Computed values

Formula	Symmetry	Case	Method	Remark	Volume [Å³ per atom]	measured
WSiC2	P63mc	-3% biaxial strain in the (0001) plane	DFT (PBEsol)	-	11.0	-
CaMgCuO<sub>3</sub>	Imm2, No. 44	external pressure of 8 GPa	DFT (PBEsol)	-	10.5	-
LaFeSe<sub>3</sub>	R3m, No. 160	-	DFT (PBE)	-	24.0	-
Mo<sub>4</sub>FeCoB<sub>4</sub>	P4/m, No. 83	(110) biaxial strain, ε = +1%	DFT (PBE)	-	10.6	-
HfW<sub>2</sub>O<sub>6</sub>	C2, No. 5	-	DFT (PBE)	-	14.1	-
RuMo<sub>4</sub>	I4/mmm, No. 139	-	MACE-MPA-0 (machine-learned potential)	-	15.7	-
InScN2	P3m1	P3m1 order with 50% unlike pairs	DFT (LDA)	-	14.3	-
PbSi<sub>7</sub>C<sub>8</sub>	P3m1, No. 156	external pressure of 5 GPa	DFT (r2SCAN)	-	10.9	-
HfZr<sub>4</sub>O<sub>10</sub>	R-3m, No. 166	external pressure of 15 GPa	DFT (PBEsol)	-	10.2	-
ZnS	P6<sub>3</sub>/mmc, No. 194	-	PBE+D3(BJ)	-	16.3	ZnS (4-layer polytype, P63mc): volume 19.81 Å³/atom (diffraction)
La<sub>2</sub>PbHfO<sub>6</sub>	R-3, No. 148	external pressure of 1.5 GPa	DFT (r2SCAN)	-	15.9	-
MgZnO<sub>2</sub>	P3m1, No. 156	uniaxial [0001] strain of +3.6%	PET-OMAD-S+D3(BJ) (machine-learned potential)	-	11.8	-
NiAs-type PtSn	P63/mmc	-	RPBE	-	21.3	volume 19.78 Å³/atom (diffraction)
geikielite (MgTiO3)	R-3	-	revPBE	-	10.8	volume 10.26 Å³/atom (diffraction)
MgZn	Pm-3m, No. 221	external pressure of 2.5 GPa	AM05	-	16.7	-
NaScF<sub>4</sub>	Cmmm, No. 65	external pressure of 1 GPa	DFT (PBEsol)	-	13.6	NaScF4 (P31) at ambient pressure: volume 12.50 Å³/atom (293 K, diffraction)
Mg<sub>2</sub>SiO<sub>4</sub>	I-42d, No. 122	-	PET-OMat-S (machine-learned potential)	-	11.6	Mg2SiO4 (Pnma): volume 10.34 Å³/atom (296 K, diffraction)
SnGeSeS<sub>3</sub>	P1, No. 1	uniaxial [001] strain of -1%	DFT (PBEsol)	-	26.2	-
cubic BaPbO3	Pm-3m	-	DFT (r2SCAN)	-	15.9	BaPbO3 (C2/m): volume 15.47 Å³/atom (diffraction)
ZnGeN<sub>2</sub>	P3m1, No. 156	-	DFT (PBE)	-	12.0	ZnGeN2 (Pna21): volume 11.40 Å³/atom (diffraction)
Rb2ScAgCl6	P4/mmm	+1% uniaxial strain along [110]	SevenNet-l3i5 (machine-learned potential)	-	29.3	-
Al<sub>6</sub>N<sub>2</sub>As<sub>3</sub>Sb	P3m1, No. 156	-	PET-MAD-S 1.6 (machine-learned potential)	-	19.2	-
TaRu	P4/mmm, No. 123	Cmmm starting structure	PET-OMAD-S (machine-learned potential)	-	15.5	volume 15.79 Å³/atom (diffraction)
Al<sub>4</sub>PAs<sub>2</sub>Sb	Amm2, No. 38	-	PBE+D3(BJ)	-	23.6	-
Sb<sub>2</sub>Se<sub>2</sub>Te	R-3m, No. 166	(0001) biaxial strain, ε = -2%	r2SCAN+rVV10	-	28.4	unstrained Sb2Se2Te (R3m): volume 28.79 Å³/atom (diffraction)
MnBi2Te4	R-3m	+4.5% uniaxial strain along [11-20]	PET-OMat-S+D3(BJ) (machine-learned potential)	not the ground state	31.0	unstrained MnBi2Te4 (R-3m): volume 31.69 Å³/atom (diffraction)
Si2GeSn	P3m1	+0.5% uniaxial strain along [0001]	GFN1-xTB (tight binding)	-	25.0	-
CuAlAsBr	I2<sub>1</sub>2<sub>1</sub>2<sub>1</sub>, No. 24	(001) biaxial strain, ε = +0.8%	DFT (PBE)	-	26.0	-
TiN	-	external pressure of 6 GPa	PET-OMAD-S (machine-learned potential)	-	9.1	TiN (Fm-3m) at ambient pressure: volume 9.49 Å³/atom (diffraction)
Ba<sub>2</sub>ZrTiO<sub>6</sub>	P4mm, No. 99	-	SevenNet-0 (machine-learned potential)	-	14.5	-
ZrTiO<sub>4</sub>	P2<sub>1</sub>, No. 4	-	SevenNet-l3i5 (machine-learned potential)	-	11.1	-
Ga<sub>2</sub>AlSb<sub>3</sub>	I-4m2, No. 119	-	MACE-MPA-0 (machine-learned potential)	-	29.8	-